| Compound | Symmetry | Case | Method | Remark | Result | experimental value |
|---|---|---|---|---|---|---|
| Mg3S2Te | No. 71 | - | TPSS | doubtful: it includes the strain energy of another functional's geometry | formation energy -1.27 eV/atom | - |
| MgCuHfO4 | No. 74 | - | MACE-MPA-0 (machine-learned potential) | - | bulk modulus 129 GPa | - |
| Ca5Au4Mg | P4/mmm | -2.4% uniaxial strain along [001] | r2SCAN | doubtful | density of states within about 0.2 eV of the Fermi level 0.646 states/eV per atom; energy relative to the unstrained cell 1.941 meV/atom | - |
| ZrTaTi2V2Ru2 | No. 115 | - | r2SCAN | - | density 8.736 g/cm³; mean distance to the nearest neighbour 2.725 Å; lattice constant a 4.478 Å; lattice constant c 6.369 Å; mean distance from the Ta site to its 8 nearest neighbours 2.722 Å | - |
| Sc2Sb4O8BrCl | I4/mmm | - | HSE06 | - | computed smallest direct gap 2.441 eV; hole mass (harmonic mean over directions) 0.676 m_e | - |
| Sr4CaO5 | No. 87 | - | PBEsol | - | lattice constant a 8.006 Å; lattice constant c 5.077 Å; density 4.803 g/cm³; mean distance to the nearest neighbour 2.481 Å | - |
| SiC | P3m1 | +2% biaxial strain in the (11-20) plane, other dimensions held | MACE-MPA-0 (machine-learned potential) | - | energy relative to the unstrained cell 14.31 meV/atom; mean in-plane stress, positive in tension 10.43 GPa | - |
| PdAg2Cu3Sn6 | No. 156 | - | AM05 | - | formation energy -0.12 eV/atom | - |
| TiMoAs | No. 189 | - | MACE-MPA-0 (machine-learned potential) | - | lowest optical phonon at the zone centre (negative if imaginary) 105.3 cm⁻¹ | - |
| Nb2O5 | No. 51 | under biaxial strain of -1% in the (001) plane | HSE06 | - | computed smallest direct gap 3.439 eV | unstrained Nb2O5 (orthorhombic, Pbam): band gap = 3.5 eV |
| IrNi3Cu3 | No. 107 | - | PBEsol | doubtful | formation energy 0.10 eV/atom | - |
| HgZn4S2Te3 | No. 160 | - | r2SCAN | - | volume 26.1 Å³/atom | - |
| CV2 | No. 164 | under biaxial strain of -2% in the (11-20) plane | HSE06 | doubtful: the average over energy may be far from the value at the Fermi level itself, and can even change the other way | density of states within about 0.2 eV of the Fermi level 0.255 states/eV per atom | - |
| kyanite (Al2SiO5) | P-1 | - | LDA | - | computed band gap 5.72 eV | band gap = 9.4 eV (kyanite, 300 K, normal-incidence specular reflectance) |
| Be2Ag4SiGeS8 | No. 38 | - | HSE06 | doubtful: it includes the strain energy of another functional's geometry | formation energy -0.53 eV/atom | - |
| CsKPdSe2 | No. 44 | - | r2SCAN | - | hole mass (harmonic mean over directions) 1.103 m_e | - |
| Sn2BO3Br | No. 150 | - | AM05 | - | volume 19.5 Å³/atom | - |
| RuAuF6 | No. 163 | - | r2SCANh | - | largest spin moment on one atom 1.800 μB | - |
| HfNbZn6 | No. 123 | - | SevenNet-l3i5 (machine-learned potential) | without LO-TO splitting | highest zone-center phonon 212 cm-1 | - |
| MoSn3S5Se3 | No. 8 | - | SevenNet-0 (machine-learned potential) | - | volume 25.1 Å³/atom | - |
| Mg2Fe2Ge2N | C2/m | +1.5% biaxial strain in the (010) plane | OFR2 | - | computed band gap 0.00 eV | - |
| LuScC3N6 | No. 146 | - | HSE06+BSE | doubtful | median energy of the optical transitions 6.737 eV | - |
| MgY2Cu2 | No. 127 | - | PET-OMat-S (machine-learned potential) | - | formation energy -0.25 eV/atom | - |
| Mg6GeO8 | No. 225 | - | mTASK | doubtful | hole mass (harmonic mean over directions) 1.378 m_e | - |
| Cd3MnTe4 | No. 160 | AFM stacking of FM (0001) layers | TASK | - | largest spin moment on one atom 4.565 μB | - |
| MgZnLa2In2 | No. 71 | - | r2SCAN | - | computed band gap 0.00 eV | - |
| magnetite (Fe3O4) | - | - | PBEsol | - | volume 10.1 Å³/atom | volume = 10.57 Å³/atom (293 K, diffraction) |
| Bi2CuAgO4 | No. 187 | - | LDA | - | hole mass (harmonic mean over directions) 1.473 m_e | - |
| CaGeS2O8 | R-3m | - | r2SCAN | - | computed smallest direct gap 4.366 eV | - |
| NaBaPbNbO6 | No. 216 | - | MACE-MPA-0 (machine-learned potential) | without LO-TO splitting | highest zone-center phonon 739 cm-1 | - |
| C10H10Cl2ZnN6O2 | No. 2 | - | r2SCAN+D3(BJ)-ATM | - | formation energy -0.33 eV/atom | - |
| LiCuBi2O2S2 | No. 115 | - | N12-SX | - | computed band gap 1.72 eV | - |